Crystal & Space group & System & experimental value & Functional & Remark & Result \\
\hline
GaAl$_2$N$_3$ (gallium aluminum nitride) & I-4m2 & neutral Ga-on-N antisite defect (Ga$_\text{N}$) (next to 2 Al and 2 Ga), simulation box of 54 atoms & GaAl2N3 (alloy, P63mc): band gap 4.87 eV (film, optical transmittance and reflectance) & HISS & - & calculated largest spacing between adjacent energy levels near the Fermi level 1.829 eV; calculated HOMO-LUMO gap 0.000 eV; net magnetic moment of the simulation cell (spin only) 2 μ_B; largest on-site spin moment 0.361 μ_B \\
cubic RbNiF$_3$ & - & neutral Rb interstitial (Rb$_\text{i}$), simulation box of 30 atoms & - & r²SCAN & - & calculated largest spacing between adjacent energy levels near the Fermi level 2.545 eV; calculated HOMO-LUMO gap 0.000 eV \\
Ga$_2$Al$_4$P$_3$As$_3$ & Pmm2 & - & - & r²SCAN & - & calculated largest spacing between adjacent energy levels near the Fermi level 1.668 eV; calculated HOMO-LUMO gap 1.668 eV \\
Rb$_2$SnSb$_2$ (rubidium tin antimonide) & Ibam & neutral Sn vacancy (V$_\text{Sn}$), simulation box of 30 atoms & - & HSE06 & - & calculated largest spacing between adjacent energy levels near the Fermi level 0.805 eV; calculated HOMO-LUMO gap 0.805 eV \\
Cd$_6$HgSe$_3$Te$_4$ & Imm2 & S atom occupying a Te lattice site (S$_\text{Te}$) (site 1 of 4), substituted fraction x = 1/8 & - & PBE0 & - & calculated largest spacing between adjacent energy levels near the Fermi level 1.606 eV; calculated HOMO-LUMO gap 1.606 eV \\
wurtzite GaP & P63mc & Ca substituting for Ga, 1 in 18 & GaP (P63mc): band gap 2.19 eV (nanostructure, film, 10 K, photoluminescence excitation) & WC & - & calculated largest spacing between adjacent energy levels near the Fermi level 1.200 eV; calculated HOMO-LUMO gap 0.000 eV \\
Mg$_3$Sn$_2$ZnO$_6$ (magnesium tin zinc oxide) & Pm & - & - & TASK & - & calculated largest spacing between adjacent energy levels near the Fermi level 3.135 eV; calculated HOMO-LUMO gap 3.135 eV \\
B1 CdS & - & vanadium atom occupying a Cd lattice site, x_V = 12.5% & undoped CdS (P63mc): band gap 2.5 eV (298 K) & HSE06 & doubtful & calculated largest spacing between adjacent energy levels near the Fermi level 0.812 eV \\